crystal, symmetry, case, theory, remark, result, expt.
monoclinic Ta3Nb3Br16, Cm, +0.5% biaxial strain in the (001) plane, rev-vdW-DF2, doubtful: the gap is so narrow that the bands may be crossed or inverted, calculated lowest direct bandgap 0.061 eV, -
trigonal Mg3H4Se5, P-3m1, at 2 GPa, r2SCAN+D3(BJ), -, calculated energy band gap 2.91 eV, -
tetragonal Sr2RuNbO6, I4/m, "+1.5% biaxial strain in the (001) plane, other dimensions held", r²SCAN, -, net magnetic moment μ 0.10 μ_B/atom, -
hexagonal Ti2CO, P-6m2, -, SevenNet-0 (machine-learned potential), -, elastic stiffness coefficient c44 88.01 GPa; Hill-averaged Poisson ratio 0.286; isotropic aggregate VP 8.490 km/s; S-wave velocity of the polycrystalline material 4.651 km/s; Debye characteristic temperature from elastic data 715.0 K, -
orthorhombic HfGeTi2O8, Pmm2, "-3% biaxial strain in the (001) plane, other dimensions held", r2SCAN+rVV10, -, electron effective mass m* 3.17 mₑ, -
rutile HfO2, P42/mnm, -, GGA-PBE, -, cell volume per atom 12.7 Å³ per atom, HfO2 (P21/c): volume = 11.53 Å³/atom (diffraction)
monoclinic PtNi7Ge2Si6, Pm, -1.2% biaxial strain in the (010) plane, GGA-PBEsol, -, distance from Si to its farthest first-shell neighbor 2.767 Å; out-of-plane strain ε⊥ for the (010) orientation 1.684 %, -
tetragonal AlPS4 (aluminum thiophosphate), I-4, -, TPSS, -, formation energy from the elements -0.58 eV atom⁻¹, -
trigonal LaLuO3 (lanthanum lutetium oxide), P3m1, +2.25% shear strain between [0001] and [1-100], GGA-PBE, -, calculated lowest direct bandgap 4.461 eV, "unstrained LaLuO3 (perovskite, Pnma): optical gap = 5.6 eV"
rhombohedral SrTi2HfO6, R32, at 1.5 GPa, r²SCAN, -, DOS within ~0.2 eV of EF 0.299 states/eV per atom; spin polarisation of the electronic states near the Fermi level 81.36 %; largest single-site spin moment (m_max) 0.577 μ_B, -
cubic AuO2 (gold dioxide), Fd-3m, -, rVV10, doubtful, DOS within ~0.4 eV of EF 0.930 states/eV per atom; energy relative to the Cmcm phase 138.1 meV/atom, -
α-quartz SiO2, P3221, -, rSCAN, -, energy relative to the P3121 phase 0.00 meV/atom, -
hexagonal La2ScAlO6, P-6m2, -, SevenNet-0 (machine-learned potential), -, cell volume per atom 14.6 Å³ per atom, -
monoclinic SnSi3CGe3, Cm, -1.5% biaxial strain in the (010) plane, GGA-PBEsol, -, distance from Si to its farthest first-shell neighbor 2.549 Å; out-of-plane strain ε⊥ for the (010) orientation 1.342 %, -
rhombohedral KNbO3, R3m, +1% uniaxial strain along [11-20], GGA-PBEsol, -, length of lattice vector a 5.652 Å; unit cell dimension c 6.934 Å; calculated density 4.641 g/cm³; average nearest-neighbor distance ⟨dNN⟩ 2.066 Å; shortest Nb–neighbor distance in the first coordination shell 1.890 Å; distance from Nb to its farthest first-shell neighbor 2.146 Å, "unstrained KNbO3 (orthorhombic, Amm2): density = 4.617 g/cm³"
CuPt-ordered Ga2AsSb, -, -, r2SCAN+D3(BJ), doubtful, DOS within ~0.2 eV of EF 0.014 states/eV per atom, -
SnS2 (tin disulfide), -, 2D sheet, r²SCAN, -, average nearest-neighbor distance ⟨dNN⟩ 2.573 Å; distance between the outermost atomic planes 2.925 Å; length of lattice vector a 3.667 Å; average Sn-site bond length (6 nearest neighbors) 2.573 Å, -
YRe2SiC, Cmcm, -, r²SCAN, -, DOS within ~0.2 eV of EF 0.425 states/eV per atom, -
monoclinic Ca2ZnGe3H2, Pm, "+1.6% biaxial strain in the (100) plane, other dimensions held", GGA-PBE, -, average nearest-neighbor distance ⟨dNN⟩ 2.091 Å; shortest Zn–neighbor distance in the first coordination shell 1.754 Å; distance from Zn to its farthest first-shell neighbor 1.754 Å, -
monoclinic GaIn3O6, Pm, -, mBJ, -, electron effective mass m* 0.30 mₑ, -
MgY2Te4, P-6m2, -, revPBE, -, cell volume per atom 41.7 Å³ per atom, -
rhombohedral GaAlO3, R3m, -1% biaxial strain in the (0001) plane, TPSS, -, reciprocal of the direction-averaged inverse hole effective mass 0.788 mₑ; strain energy Es 3.602 meV/atom; mean biaxial stress (tension positive) -5.432 GPa, -
orthorhombic CuTaTe3, Amm2, -, GGA-PBEsol, -, calculated density 8.598 g/cm³; average nearest-neighbor distance ⟨dNN⟩ 2.641 Å; length of lattice vector a 4.104 Å; lattice constant b 8.785 Å; unit cell dimension c 6.720 Å; avg. 1NN shell distance (Te site) 3.078 Å, -
monoclinic Zr2PtNiSi2, P2_1/m, -, MACE-MPA-0 (machine-learned potential), -, compression modulus 169 GPa, -
V2S2SeTe, P3m1, on the lattice of Mo2S2SeTe, HSE, -, largest single-site spin moment (m_max) 1.248 μ_B, -
Na2BaNCl, P4/mmm, -, r²SCAN, -, DOS within ~0.2 eV of EF 0.178 states/eV per atom, -
Pb3SnTi2O9, P4/mmm, -, GGA-PBEsol, -, cell volume per atom 12.6 Å³ per atom, -
BeAl, P-6m2, at 2 GPa, DFT-LDA, -, length of lattice vector a 2.674 Å; unit cell dimension c 3.916 Å; calculated density 2.464 g/cm³; average nearest-neighbor distance ⟨dNN⟩ 2.494 Å; shortest Be–neighbor distance in the first coordination shell 2.494 Å; distance from Be to its farthest first-shell neighbor 2.674 Å, -
CdFeBr4, -, 2D sheet, GGA-PBEsol, -, average nearest-neighbor distance ⟨dNN⟩ 2.623 Å; distance between the outermost atomic planes 3.045 Å; length of lattice vector a 3.788 Å; lattice constant b 6.738 Å; average Cd-site bond length (6 nearest neighbors) 2.749 Å, -
tetragonal cesium superoxide, -, at 2 GPa, DFT-LDA, -, cell volume per atom 19.5 Å³ per atom, CsO2 (I4/mmm) at ambient pressure: volume = 24.55 Å³/atom (diffraction)
rock-salt CsCl, Fm-3m, -, GGA-PBE, -, calculated density 3.166 g/cm³; average nearest-neighbor distance ⟨dNN⟩ 3.534 Å; length of lattice vector a 7.069 Å; average Cs-site bond length (6 nearest neighbors) 3.534 Å, "density = 3.23 g/cm³ (halite type, high-temperature phase), a = 6.94 Å (β, NaCl type)"
rhombohedral V2Nb3Ta2C7, R3m, -2% uniaxial strain along [0001], GGA-PBEsol, -, "DOS within ~0.4 eV of EF 0.404 states/eV per atom; strain energy Es 5.355 meV/atom; uniaxial stress (+ tensile, − compressive) -8.513 GPa", -